First-principles data

Crystal  Space group  Functional  Remark  Result  measured
c-Zr$_3$N$_4$  I$\bar{4}$3d, No. 220  B3LYP  -  unit-cell parameter a 6.846 Å  a = 6.74 Å (powder)
cubic SmRh$_2$  Fd$\bar{3}$m, No. 227  LAK  -  unit-cell parameter a 7.695 Å  a = 7.505 Å (diffraction)
tetragonal Na$_2$Ti$_2$Sb$_2$O  I4/mmm, No. 139  HSE06+D3  -  unit-cell parameter a 4.095 Å; c-axis length 15.907 Å  a = 4.144, c = 16.561 Å
corundum-type Cr$_2$O$_3$  -  r2SCANh  -  unit-cell parameter a 4.946 Å; c-axis length 13.593 Å  a = 4.96, c = 13.589 Å (diffraction)
tetragonal NdVO$_4$  I4$_1$/amd, No. 141  B3LYP  -  unit-cell parameter a 7.417 Å; c-axis length 6.481 Å  a = 7.331, c = 6.436 Å (powder)
Heusler Ni$_2$NbGa  Fm$\bar{3}$m, No. 225  PBE0  -  unit-cell parameter a 5.926 Å  a = 5.958 Å (Cu2MnAl type)
zinc-blende HgTe  -  rev-vdW-DF2  -  unit-cell parameter a 6.592 Å  a = 6.429 Å (sphalerite, 298 K)
chalcopyrite CuAlS$_2$  I$\bar{4}$2d, No. 122  optB88-vdW  -  unit-cell parameter a 5.336 Å; c-axis length 10.538 Å  a = 5.32, c = 10.43 Å (chalcopyrite, 298 K)
smithsonite (ZnCO$_3$)  -  rVV10  -  unit-cell parameter a 4.719 Å; c-axis length 15.113 Å  a = 4.653, c = 15.026 Å (smithsonite)
monoclinic LaSbS$_2$Br$_2$  P2$_1$/c, No. 14  MS2  -  unit-cell parameter a 8.791 Å; lattice constant b 9.251 Å; c-axis length 17.608 Å; angle β between lattice vectors a and c 103.99 degrees  -
Cu3Au-type HfRh$_3$  -  HSE06+D3  -  unit-cell parameter a 3.854 Å  a = 3.912 Å (Cu3Au type)
CsCl-type CsI  Pm-3m  vdW-DF3-opt2  -  unit-cell parameter a 4.512 Å  a = 4.56 Å (CsCl type)
cubic ZrO$_2$  Fm$\bar{3}$m, No. 225  BLYP  -  unit-cell parameter a 5.165 Å  a = 5.27 Å (cubic fluorite, high-temperature phase)
trigonal Li$_2$ZrF$_6$  -  rVV10  -  unit-cell parameter a 4.987 Å; c-axis length 4.674 Å  a = 4.97, c = 4.66 Å
skutterudite CoAs$_3$  -  r2SCAN+D3  -  unit-cell parameter a 8.156 Å  a = 8.206 Å (skutterudite, 298 K)
herzenbergite (SnS)  -  optB88-vdW  -  unit-cell parameter a 11.405 Å; lattice constant b 4.029 Å; c-axis length 4.412 Å  a = 11.19, b = 3.98, c = 4.33 Å (295 K, synchrotron powder XRD, on the paper's own axes)
monoclinic Ba$_3$V$_4$O$_{13}$  C2/c, No. 15  B3LYP  it relaxed far from the starting structure  unit-cell parameter a 15.943 Å; lattice constant b 9.106 Å; c-axis length 10.415 Å; angle β between lattice vectors a and c 109.97 degrees  a = 16.107, b = 8.949, c = 10.171 Å (powder XRD, on the paper's own axes)
delafossite AgInO$_2$  R$\bar{3}$m, No. 166  HSE06+D3  -  unit-cell parameter a 3.255 Å; c-axis length 18.810 Å  a = 3.276, c = 18.875 Å (3-layer polytype, powder X-ray diffraction)
dimorphite (As$_4$S$_3$)  Pnma, No. 62  rVV10  -  unit-cell parameter a 8.967 Å; lattice constant b 8.047 Å; c-axis length 10.201 Å  a = 9.12, b = 7.99, c = 10.1 Å (diffraction, on the paper's own axes)
K2Au2SnS4  P-1  PBE+D3  -  unit-cell parameter a 7.208 Å; lattice constant b 8.146 Å; c-axis length 9.131 Å; interaxial angle alpha 71.99 degrees; angle β between lattice vectors a and c 82.54 degrees; angle between the a and b axes 69.25 degrees  -
chalcocyanite (CuSO$_4$)  -  vdW-DF3-opt2  -  unit-cell parameter a 8.427 Å; lattice constant b 6.658 Å; c-axis length 4.886 Å  a = 8.396, b = 6.676, c = 4.827 Å (100 K, diffraction, on the paper's own axes)
zircon-type YAsO$_4$  -  r2SCAN+D4  -  unit-cell parameter a 7.046 Å; c-axis length 6.288 Å  a = 7.039, c = 6.272 Å (chernovite, single crystal)
chalcopyrite CuGaTe2  I-42d  r²SCAN  -  unit-cell parameter a 6.032 Å; c-axis length 12.018 Å  a = 6.016, c = 11.927 Å (chalcopyrite)
ThSi2-type BaGe$_2$  -  HSE  -  unit-cell parameter a 4.780 Å; c-axis length 14.714 Å  a = 4.755, c = 14.73 Å (alpha-ThSi2 type, high-pressure phase, X-ray diffraction)